First-principles data

Compound  Symmetry  observed  Theory  Bulk modulus K [GPa]
Ca₂IrRhAl  Imm2, No. 44  -  PET-MAD-S 1.6 (machine-learned potential)  84
In₄Ga₃N₇  I4̄m2, No. 119  -  MACE-MPA-0 (machine-learned potential)  124
YCuSnS3  Ama2  -  MACE-MPA-0 (machine-learned potential)  36
sylvite (potassium chloride)  -  bulk modulus = 19.7 GPa (4.2 K)  r2SCAN meta-GGA  19
MoPt₄  I4/m, No. 87  -  MEAM (force field)  271
Hg₃PbTe₄  Pm3̄m, No. 221  -  DFT (PBEsol)  53
Nb₃Mo₁₃  Pm3̄m, No. 221  -  MACE-MPA-0 (machine-learned potential)  301
Co₃Cu₅  P2/m, No. 10  -  EAM (force field)  126
SbTeS  P-1  -  PET-OMAD-S+D3(BJ) (machine-learned potential)  40
La₄PtPd₃  Pmm2, No. 25  -  HSE06 hybrid DFT  71
Al₅P₂As₂Sb  R3m, No. 160  -  DFT (PBEsol)  72
Zn₈Se₄Te₃S  R3m, No. 160  -  Stillinger-Weber (force field)  81
Sc₃IrRh₂Sn₃  P6̄2m, No. 189  -  DFT (PBEsol)  131
KGeTe₃  P1̄, No. 2  -  PET-OMat-S (machine-learned potential)  11
MoRu₄Ni₃  Pmm2, No. 25  -  DFT (PBEsol)  287
Cs2CaZn2Se3S  Cm  -  HSE06 hybrid DFT  26
Cd₂Hg₈S₅Se₅  Cm, No. 8  -  SevenNet-l3i5 (machine-learned potential)  47
BaZn₂AlGe  I4mm, No. 107  -  MACE-MPA-0 (machine-learned potential)  49
Lu₄Zr₃TiO₁₄  R3̄m, No. 166  -  MACE-MPA-0 (machine-learned potential)  174
Sc₂Pd₂Ge₃  Cmcm, No. 63  -  DFT (PBEsol)  124
ScZrFeSiGe  Cm, No. 8  -  MACE-MPA-0 (machine-learned potential)  124
Hf₄AuGaN₂  P6̄m2, No. 187  -  DFT (PBEsol)  179
MnBeSe₂  P4̄m2, No. 115  -  DFT (PBEsol)  66
TaW3N4  P-6m2  -  DFT (PBEsol)  393
W₃P₂N  P6̄2c, No. 190  -  SevenNet-l3i5 (machine-learned potential)  298
Sc₈Fe₂InGa₅  I4/mmm, No. 139  -  PET-OMat-S (machine-learned potential)  83
NbCoPb  F4̄3m, No. 216  -  SevenNet-0 (machine-learned potential)  146
Sc4Hf3TiIr6  Cm  -  PET-MAD-S 1.6 (machine-learned potential)  148
Ba₂UNiO₆  Fm3̄m, No. 225  -  DFT (PBEsol)  129
SrCaAuO2Cl  P2/m  -  DFT (PBEsol)  58
Sr₈RhAu₂  C2/m, No. 12  -  DFT (PBEsol)  23
Sr₄Cu₄Bi₃Sb  Imm2, No. 44  -  r2SCAN meta-GGA  48